First-principles data

* germanium selenide, ultrathin sheet, in-plane ε$_{xx}$ = ε$_{yy}$ = +6%: HSE06@PBE calculated minimum direct energy gap 2.021 eV
* niobium vanadium oxide NbVO$_{5}$ (space group Cm, #8), -2.4% (001) biaxial strain: DFT (PBEsol) calculated minimum direct energy gap 2.011 eV
* tellurium diiodide (space group P4$_{2}$/mnm, #136): DFT-LDA calculated minimum direct energy gap 0.687 eV
* tin zinc oxide SnZnO$_{2}$ (space group P4mm, #99): HSE06@PBE calculated minimum direct energy gap 2.499 eV
* orthorhombic La$_{2}$O$_{5}$Ti, (010)-plane biaxial strain: +2%, cell clamped out of plane: r2SCAN0 calculated minimum direct energy gap 6.305 eV
* ordered Hf$_{0.25}$Zr$_{0.5}$Ti$_{0.25}$Se$_{2}$ (space group P-4m2, #115): r2SCAN meta-GGA calculated minimum direct energy gap 0.364 eV
* ordered InTe$_{0.5}$Se$_{0.25}$S$_{0.25}$ (space group P3m1, #156): PBE+D3 (remark: doubtful: the gap is so narrow that the bands may be crossed or inverted) calculated minimum direct energy gap 0.143 eV
* GeHfO$_{6}$Zn$_{2}$ (space group R3, #146): HSE06 hybrid DFT calculated minimum direct energy gap 4.988 eV
* CaCo2TiO6 (space group R32): DFT (PBEsol) calculated minimum direct energy gap 0.288 eV
* lead zirconate (space group Amm2, #38): GLLB-SC calculated minimum direct energy gap 5.033 eV
* ordered Ge$_{2.5}$Si$_{0.5}$N$_{4}$ (space group R-3m, #166), -3.6% axial strain along [1-100] at fixed cross-section: HSE06@PBE calculated minimum direct energy gap 3.220 eV
* cesium scandium chloride CsScCl$_{4}$ (space group P4$_{2}$/nmc, #137), -2% (001) biaxial strain: DFT (PBEsol) calculated minimum direct energy gap 4.532 eV
* ordered Cd$_{0.25}$Zn$_{0.75}$S (space group Pm, #6): rSCAN calculated minimum direct energy gap 2.303 eV [experimental value: Cd0.25Zn0.75S (alloy, P63mc): band gap 3.2 eV (film, optical absorption)]
* ordered Mg$_{0.5}$Zn$_{0.5}$O (space group Cmmm, #65): TPSS calculated minimum direct energy gap 2.165 eV [experimental value: Mg0.5Zn0.5O (alloy, P63mc): band gap 4.5 eV (film)]
* Ge$_{2}$Te$_{5}$Y$_{2}$ (space group P-3m1, #164), +0.75% (0001) biaxial strain: r2SCAN+rVV10 calculated minimum direct energy gap 1.002 eV
* calcite-type gallium borate: GW (G0W0@PBE) calculated minimum direct energy gap 6.573 eV
* ordered WSe$_{0.5}$Te$_{1.5}$ (space group P3m1, #156): LDA+SOC calculated minimum direct energy gap 0.636 eV
* CdI2-type tin diselenide: r2SCAN+rVV10 calculated minimum direct energy gap 1.464 eV [experimental value: smallest direct gap 1.62 eV (CdI2 type, single crystal, 300 K, forbidden direct transitions, optical absorption edge)]
* cesium palladium carbide Cs$_{2}$PdC$_{2}$ (space group P-3m1, #164): HSE06@PBE calculated minimum direct energy gap 2.776 eV
* ordered Mg$_{0.5}$Zn$_{0.5}$SnO$_{3}$ (space group R3, #146), +1.2% (0001) biaxial strain: DFT (PBEsol) calculated minimum direct energy gap 1.927 eV
* wurtzite Si$_{0.5}$Ge$_{0.5}$: MS2 calculated minimum direct energy gap 1.024 eV
* ordered Hf$_{0.5}$Zr$_{0.5}$O$_{2}$ (space group P2$_{1}$, #4): HSE06@PBE calculated minimum direct energy gap 6.233 eV
* ordered MoSe$_{1.5}$Te$_{0.5}$ (space group P3m1, #156): GW (G0W0@PBE) calculated minimum direct energy gap 1.458 eV [experimental value: MoSe1.5Te0.5 (alloy, P63/mmc): optical gap 1.42 eV (1 layer, photoluminescence peak)]
* lithium bismuth oxide LiBiO$_{2}$ (space group P4mm, #99), +4.5% (100) biaxial strain: DFT (PBE) calculated minimum direct energy gap 1.510 eV
* CdCl2 (space group R-3m): PBE+D3(BJ) calculated minimum direct energy gap 3.666 eV [experimental value: band gap 6.4 eV (single crystal, near-normal-incidence reflectance)]
* monoclinic gallium oxide: DFT (PBEsol) calculated minimum direct energy gap 2.231 eV [experimental value: smallest direct gap 4.9 eV (β, ARPES)]
* strontium titanate (space group Amm2, #38): DFT (PBEsol) calculated minimum direct energy gap 2.253 eV [experimental value: SrTiO3 (cubic perovskite, Pm-3m): smallest direct gap 3.75 eV]
* Bi$_{2}$Ge$_{2}$Te$_{5}$ (space group Cm, #8), (010)-plane biaxial strain: +2%, cell clamped out of plane: DFT-LDA calculated minimum direct energy gap 0.298 eV
* chalcopyrite copper gallium telluride, +1.5% axial strain along [001] at fixed cross-section: optB86b-vdW (remark: doubtful: the gap is so narrow that the bands may be crossed or inverted) calculated minimum direct energy gap 0.089 eV [experimental value: unstrained CuGaTe2 (chalcopyrite, I-42d): band gap 1.23 eV]
* ordered W$_{0.5}$Mo$_{0.5}$S$_{0.25}$Se$_{1.75}$ (space group P3m1, #156), -0.8% (0001) biaxial strain: GFN1-xTB (tight binding) calculated minimum direct energy gap 0.684 eV
* magnesium zirconate (space group R3c, #161): HSEsol calculated minimum direct energy gap 6.377 eV
* ordered Na$_{0.25}$Li$_{0.75}$H$_{2}$N (space group C2, #5): DFT (PBE) calculated minimum direct energy gap 2.861 eV